* ordered Sc0.5Ga0.5N [P4/mmm], on the lattice of ScAlN2: PBEsol (remark: without LO-TO splitting) highest zone-center phonon frequency 606 cm⁻¹
* Fe1 Mn3 [Pm-3m]: PET-OMat-S (machine-learned potential) bulk modulus 177 GPa
* As1 Ga2 N1 [Cm], +0.5% biaxial strain in the (001) plane: PBEsol volume 16.5 Å³ per atom
* Si4 Ta1 Ti2 W1 [Pmm2]: PBEsol lattice constant a 3.005 Å, lattice constant b 8.060 Å, lattice constant c 4.900 Å, density 8.016 g/cm³, mean distance to the nearest neighbour 2.609 Å, shortest distance from Ti to its first shell of neighbours 2.602 Å
* La1 Pd5 [P6/mmm], on the lattice of LaCo5: PBE density of states within about 0.2 eV of the Fermi level 0.596 states/eV per atom
* Bi2 Pt2 Sr1 Zr1 [R3m], +2.25% biaxial strain in the (0001) plane, other dimensions held: PET-MAD-S 1.6 (machine-learned potential) energy relative to the unstrained cell 14.68 meV/atom, mean in-plane stress, positive in tension 3.821 GPa
* O8 P2 Ra2 Sr1 [R-3m]: HSE06 calculated smallest direct gap 7.330 eV
* LiTaO3 [Cmcm]: PBEsol volume 13.9 Å³ per atom [measured: LiTaO3 (R3c): volume 10.56 Å³/atom (diffraction)]
* wurtzite zinc monoselenide, +2% biaxial strain in the (0001) plane, other dimensions held: PBEsol calculated smallest direct gap 0.942 eV [measured: unstrained ZnSe (wurtzite, P63mc): band gap 2.83 eV (300 K, direct)]
* CuFeVO4 [C2221]: PBE+U volume 11.4 Å³ per atom
* ordered CoGe0.5Si0.5 [P21], -2.4% biaxial strain in the (100) plane: PBEsol volume 11.0 Å³ per atom
* ordered Cd0.25Zn0.75O [Pm], +1.5% biaxial strain in the (001) plane: PBE longest distance from Cd to its first shell of neighbours 2.241 Å, strain normal to the (001) plane -1.637 %